NiMoP2 in P63/mmc / optB88-vdW / density of states within about 0.2 eV of the Fermi level 0.311 states/eV per atom
HfSn, (11-20) film, about 8 Å thick, with Li for the outermost Hf / PBE / density of states within about 0.2 eV of the Fermi level 0.656 states/eV per atom
MoSi2-type Cr₂Al(1 0 0) surface, film 5.8 angstroms in thickness / PBEsol (remark: doubtful) / density of states within about 0.2 eV of the Fermi level 1.026 states/eV per atom
NbCrN in P4/nmm, (100) surface, 7.5 Å film / LDA (remark: doubtful: the cells may be in different spin or electronic states, so their differences needn't come from the stated change) / density of states within about 0.2 eV of the Fermi level 0.701 states/eV per atom
Mg₃Au, (0001)-oriented slab, about 8 Å thick, with mercury in place of the outermost magnesium / LDA / density of states within about 0.2 eV of the Fermi level 0.395 states/eV per atom
orthorhombic Zr₃CN₂(0 0 1) surface in Immm, film 9.9 angstroms in thickness / PW91 / density of states within about 0.2 eV of the Fermi level 0.434 states/eV per atom
gray tin (Sn) / AM05 (remark: doubtful) / density of states within about 0.2 eV of the Fermi level 0.053 states/eV per atom
monoclinic ZrTiGe₂Si₂(1 0 0) surface in C2, film 6.6 angstroms in thickness / PBEsol / density of states within about 0.2 eV of the Fermi level 0.576 states/eV per atom
orthorhombic MoP₂ in Cmc2₁ / PBE / density of states within about 0.2 eV of the Fermi level 0.162 states/eV per atom
hexagonal ZrOs₂(101̄0) surface in P6₃/mmc, film 13.4 angstroms in thickness / LDA / density of states within about 0.2 eV of the Fermi level 1.134 states/eV per atom
rhombohedral In₂Al₅(112̄0) surface in R3̄m, film 7.7 angstroms in thickness / optB88-vdW (remark: doubtful) / density of states within about 0.2 eV of the Fermi level 0.401 states/eV per atom
alpha-AgF₂ in Pbca, two-dimensional (2D) nanosheet, layer count 1 / PBE+D3(BJ) / density of states within about 0.2 eV of the Fermi level 0.849 states/eV per atom
gamma-TiAl in P4/mmm / PBE / density of states within about 0.2 eV of the Fermi level 0.916 states/eV per atom / mean Fermi velocity 3.643 10⁵ m/s
Ni2GeSi in P21/m / optB86b-vdW / density of states within about 0.2 eV of the Fermi level 0.286 states/eV per atom
Mn₂AlB₂ MAB phase in Cmmm / LDA / density of states within about 0.2 eV of the Fermi level 0.537 states/eV per atom / spin polarisation near the Fermi level 22.10 % / largest spin moment on one atom 0.405 μB [measured: ordered moment = 0.71 μB (for Mn, at 1.6 K, by neutron diffraction)]
tetragonal AgZr₂(0 0 1) surface in I4/mmm, film 18.2 angstroms in thickness / PBEsol / density of states within about 0.2 eV of the Fermi level 1.054 states/eV per atom